K2TeSe3 (P213) / r2SCAN+rVV10 / calculated band gap Eg 1.67 eV
CdB4O7 (Pmn21) / DFT-HSE06 / calculated band gap Eg 5.06 eV
Ge2Sb (R-3m), no spin / optB86b-vdW / calculated band gap Eg 0.00 eV
Sr3GeO (R-3, No. 148) / DFT-HSE06 / calculated band gap Eg 0.00 eV
Lu14Si14O47 (Cm, No. 8) / G0W0 with spin-orbit coupling / calculated band gap Eg 4.48 eV
Sr7W5O22 (P-1) / DFT-HSE06 / calculated band gap Eg 4.18 eV
K3V(O2)4 (potassium tetraperoxovanadate) (I-42m, No. 121) / DFT-r2SCAN / calculated band gap Eg 1.46 eV
ordered Ga0.75Al0.25Sb0.25As0.75 (R3m, No. 160) / DFT-HSE06 / calculated band gap Eg 0.99 eV
MgRuSi (Fdd2) / DFT-r2SCAN / calculated band gap Eg 0.33 eV
spinel CdGa2O4 (Fd-3m) / DFT-HSE06 / calculated band gap Eg 3.40 eV [measured: band gap 3.5 eV (powder, diffuse reflectance)]
PbZn2GeO6 (R3, No. 146) / DFT-HSE06 / calculated band gap Eg 2.39 eV
TlDy15O23(O2) (P1, No. 1) / DFT-HSE06 (remark: 4f levels left out) / calculated band gap Eg 4.09 eV